First-principles data

L12 LaPd3 by r2SCAN => atomic volume 18.5 Å3/atom; vs lab value: volume = 18.89 Å³/atom (diffraction)
trigonal Ni5 Rh4 Ru1 [P3m1, no. 156] by r2SCAN => atomic volume 12.4 Å3/atom
rhombohedral Cd4 S5 Sn1 [R-3m, no. 166] by MACE-MPA-0 (machine-learned potential) => atomic volume 21.6 Å3/atom
tetragonal Mg1 Ni1 Sc2 [P4/mmm, no. 123] by MACE-MPA-0 (machine-learned potential) => atomic volume 19.8 Å3/atom
orthorhombic Au1 Cs2 P1 [Cmcm, no. 63] by PBEsol => atomic volume 33.5 Å3/atom
PbO2 [Fm-3m] by LDA => atomic volume 12.1 Å3/atom; vs lab value: PbO2 (P42/mnm): volume = 13.88 Å³/atom (diffraction)
trigonal Mn1 S2 Zn1 [P3m1, no. 156], ISPIN = 1 by SCAN => atomic volume 17.5 Å3/atom
monoclinic Ir2 Tl5 [C2/c, no. 15] by PBEsol => atomic volume 22.8 Å3/atom
orthorhombic Fe7 Pt1 [Cmmm, no. 65], ε_biax = +1% in the (010) plane by PBEsol => atomic volume 11.9 Å3/atom
C4H4GaI3N2 [P-1], -0.8% biaxial strain in the (001) plane by rVV10 => atomic volume 19.0 Å3/atom; vs lab value: unstrained C4H4GaI3N2 (P-1): volume = 19.56 Å³/atom (123 K, diffraction)
CoAg2Sn4 [C2/m] by PBEsol => atomic volume 20.5 Å3/atom
tetragonal Co3 Mn1 [P4/mmm, no. 123] by r2SCAN => atomic volume 11.5 Å3/atom
tetragonal Fe2 Mg1 Mn1 N1 [P4/mmm, no. 123], ε_biax = +1% in the (001) plane by SOGGA => atomic volume 10.8 Å3/atom
Ag3PS4 [I-42m], -2% biaxial strain in the (001) plane by PBEsol => atomic volume 20.6 Å3/atom; vs lab value: unstrained Ag3PS4 (Pmn21): volume = 21.32 Å³/atom (diffraction)
tetragonal Ba2 O6 Ru1 Ti1 [P4/mmm, no. 123] by PBEsol => atomic volume 12.5 Å3/atom
tetragonal Co3 Pt1 [I4/mmm, no. 139] by PBEsol => atomic volume 11.7 Å3/atom
triclinic C12H8Br2AuN4 [P-1, no. 2], at a pressure of 10 GPa by rVV10 (remark: doubtful: the cell isn't fully relaxed) => atomic volume 9.5 Å3/atom
monoclinic Mo1 O6 Pb3 [C2/m, no. 12] by PBEsol => atomic volume 15.1 Å3/atom
Zr3CN2 [P-3m1] by PET-OMat-S (machine-learned potential) => atomic volume 12.5 Å3/atom
YNaPb2S4 [P2/m] by PET-MAD-S 1.6 (machine-learned potential) => atomic volume 24.5 Å3/atom
hexagonal Al3 Hf4 [P6/mmm, no. 191] by LAK => atomic volume 19.5 Å3/atom
B1 cadmium selenide by LDA => atomic volume 21.9 Å3/atom; vs lab value: CdSe (P63mc): volume = 28.05 Å³/atom (diffraction)
fluorite-type magnesium fluoride by r2SCAN+D3(BJ) => atomic volume 9.9 Å3/atom; vs lab value: MgF2 (P42/mnm): volume = 10.73 Å³/atom (diffraction)
Cd4Be3S6Se [R3m] by r2SCAN => atomic volume 20.9 Å3/atom